Computed values

compound  space group  system  functional  remark  result  experiment
beta-selenium dioxide  -  +0.8% biaxial strain in the (001) plane  HSE06+D3(BJ)  -  lowest optical phonon at the zone centre (negative if imaginary) 39.87 cm⁻¹  -
Mg-Sc-Cu-Ag compound MgScCu₂Ag₂  #44  -  hybrid DFT (HSE06)  -  longitudinal speed of sound in a polycrystal 4.688 km/s; transverse speed of sound in a polycrystal 2.553 km/s; elastic Debye temperature 328.6 K  -
Pt2B  Pnnm  -  HISS  -  density of states within about 0.2 eV of the Fermi level 0.170 states/eV per atom  -
TaMoPtNi  Pmmm  -  SCAN  -  density of states within about 0.2 eV of the Fermi level 0.652 states/eV per atom; mean Fermi velocity 4.089 10⁵ m/s  -
MgCd₅S₄TeSe  #6  -  DFT-PBEsol  -  longitudinal speed of sound in a polycrystal 3.965 km/s; transverse speed of sound in a polycrystal 1.832 km/s; elastic Debye temperature 206.6 K  -
Hf-Rh-Au compound Hf₂RhAu₃  #99  -0.5% uniaxial strain along [110]  DFT-PBEsol  -  volume 17.4 Å³/atom  -
In₄NP₃  #160  +3% biaxial strain in the (0001) plane  GFN1-xTB (tight binding)  -  energy relative to the unstrained cell 15.24 meV/atom; mean in-plane stress, positive in tension 3.280 GPa  -
Nb2IrAl3  P63/mmc  -  DFT-PBEsol  -  density of states within about 0.4 eV of the Fermi level 0.529 states/eV per atom  -
ScNbO4  F-43m  -  hybrid DFT (HSE06)  -  computed smallest direct gap 6.142 eV; shear modulus (Hill average) 12.98 GPa; Young's modulus (Hill average) 36.95 GPa; elastic constant C11 91.69 GPa; elastic constant C12 74.71 GPa; elastic constant C44 17.25 GPa  ScNbO4 (monoclinic wolframite-type, P2/c): band gap 4.8 eV (powder, UV-vis diffuse reflectance)
Ni-Cu-Ag compound NiCu₃Ag₂  #164  -1% uniaxial strain along [0001]  DFT-PBEsol  without LO-TO splitting  highest zone-center phonon frequency 280 cm-1  -
D019 MoRh3  P63/mmc  -  DFT (LDA)  -  volume 13.6 Å³/atom  volume 14.02 Å³/atom (diffraction)
bismuth selenobromide  #186  -  optB86b-vdW  -  volume 31.6 Å³/atom  -
BN  F-43m  +2.4% uniaxial strain along [111]  CHGNet 0.3.0 (machine-learned potential)  -  volume 6.0 Å³/atom  unstrained BN (F-43m): volume 5.91 Å³/atom (diffraction)
strontium palladium arsenide SrPdAs  #194  -  DFT (LDA)  -  volume 22.4 Å³/atom  -
BaMgSe2  R3m  -  DFT (LDA)  -  volume 26.2 Å³/atom  -
Mg-Cu-Ga-Al compound Mg₃CuGa₂Al₃  #189  -  hybrid DFT (HSE06)  -  volume 17.7 Å³/atom  -
Mg₂SrPAs  #107  -  DFT (r2SCAN)  -  hole mass (harmonic mean over directions) 0.470 m_e  -
yttrium telluride Y₅Te  #123  -  PET-OMat-S (machine-learned potential)  -  volume 30.9 Å³/atom  -
Al₃GaSb₂Bi₂  #42  -2% uniaxial strain along [010]  DFT (r2SCAN)  without LO-TO splitting  highest zone-center phonon frequency 325 cm-1  -
Sc8Zr2ZnIn  I4/mmm  -  vdW-DF-cx  doubtful: it includes the strain energy of another functional's geometry  formation energy -0.12 eV/atom  -
Ag₂Mg₂Sr₂Si₃Ge  #5  -  DFT (r2SCAN)  -  volume 21.3 Å³/atom  -
barium cobalt gold nitride Ba₂CoAuN  #123  at 3 GPa  DFT-PBEsol  without LO-TO splitting  highest zone-center phonon frequency 848 cm-1  -
Ba₄NaB₃N₆  #229  -  SG4  -  formation energy -0.97 eV/atom  -
HgSrAsH  #156  -  revTPSS  -  formation energy -0.52 eV/atom  -